Simulation summary

At the r2SCAN+rVV10 level, Sr2Ag2SeSF2 (P4/nmm) shows a magnetization M of 0.0 μB per atom.
At the r2SCAN meta-GGA level, the Mg₅SnV₁₂O₃₆ (100) surface (C2/m) shows an ionisation energy of 5.8 eV.
At the r2SCAN+rVV10 level, NdOCl (P4/nmm) (remark: 4f moments left out) shows a magnetization M of 0.0 μB per atom.
At the r2SCAN+rVV10 level, Ag₃(BF₄)Te (P-43m) shows a theoretical density of 5.59 g/cm³ and an atomization energy per atom of 4.08 eV atom⁻¹.
According to r2SCAN meta-GGA, TiTaVCo3Ge2Bi (Cm) has an elastic shear modulus of 88 GPa and a Young modulus of 225 GPa.
According to r2SCAN meta-GGA, Na3CdOF3 (P4/mmm) has a magnetization M of 0.0 μB per atom.
At the an optimally tuned hybrid (PBE-based, with a spin-orbit correction) level, In₂TeSe₄ (I4/m) shows a theoretical Eg,dir − Eg,fund (OT hybrid functional) of 0.15 eV.
According to GGA-PBEsol, La2Ni2Si (Cmcm) has an elastic shear modulus of 17 GPa and a Young modulus of 46 GPa.
At the r2SCAN+U+rVV10 level, copper nitrate (Cu(NO₃)₂) (Fdd2) shows a formation enthalpy of -0.4 eV atom⁻¹. Experimentally, Cu(NO3)2 (phase not stated) has a formation enthalpy of -302.9 kJ/mol (298 K).
According to HSEsol, YMgReN₄ (P4₁22) has a theoretical smallest direct gap of 3.05 eV, a theoretical E_gap with SO coupling of 2.82 eV, a theoretical density of 6.81 g/cm³ and a ΔE vs. competing phases of 61 meV/atom.
According to r2SCAN meta-GGA, Sr₄Zn₃Al₃Si₁₇ (R3c) has a magnetization M of 0.0 μB per atom.
At the r2SCAN meta-GGA level, CsSr2Nb3O10 (P4/mmm) shows an average volume per atom of 15 Å^3/atom. Experiment gives it a volume of 14.71 Å³/atom (diffraction).
According to r2SCAN+U, vanadium(V) oxide (V₂O₅) (P4₁22) has a theoretical density of 2.47 g/cm³. As measured, V2O5 (Pmmn) has a density of 3.34 g/cm³.
According to r2SCAN meta-GGA, silicon mononitride (SiN) (P-3m1) has an average volume per atom of 13 Å^3/atom.
According to r2SCAN+rVV10, vanadium sesquisulfide (V₂S₃) (P2₁/m) has a formation enthalpy of -1.2 eV atom⁻¹.
At the r2SCAN meta-GGA level, NiPt₃ (P-3m1) shows an elastic shear modulus of 85 GPa and a Young modulus of 229 GPa.
At the r2SCANh level, Ag₁₆BiGa₇B₈O₃₂ (I-4) shows an average volume per atom of 11 Å^3/atom.
At the r2SCAN meta-GGA level, the NbW₃Mo₂ (011) surface (Imma) shows a γ_surf of 3.3 J/m².
At the r2SCAN meta-GGA level, LiScGeO₄ (P4₁22) shows a magnetization M of 0.0 μB per atom.
According to r2SCAN meta-GGA, 6H-perovskite Ba₃DyRu₂O₉ has a formation enthalpy of -2.5 eV atom⁻¹.
At the r2SCAN meta-GGA level, the Na₇Bi₃Nb₄O₂₁ (0001) surface (R3) shows a γ_surf of 0.4 J/m².
At the r2SCAN meta-GGA level, the CsPt₂Si₂ (001) surface (Fmmm) shows a γ_surf of 0.3 J/m².
At the HSE06 hybrid DFT level, CuZrTaS5 (Cmc21) shows a theoretical smallest direct gap of 0.68 eV and a theoretical E_gap with SO coupling of 0.68 eV.
At the r2SCAN meta-GGA level, Th₃ZrNi₄ (Pmm2) shows a root-mean-square Fermi speed ⟨v_F²⟩^(1/2) of 3.48 10⁵ m/s, an ωp,a of 3.87 eV, a Drude plasma frequency for E ∥ b of 3.15 eV and an ωp,c of 2.61 eV.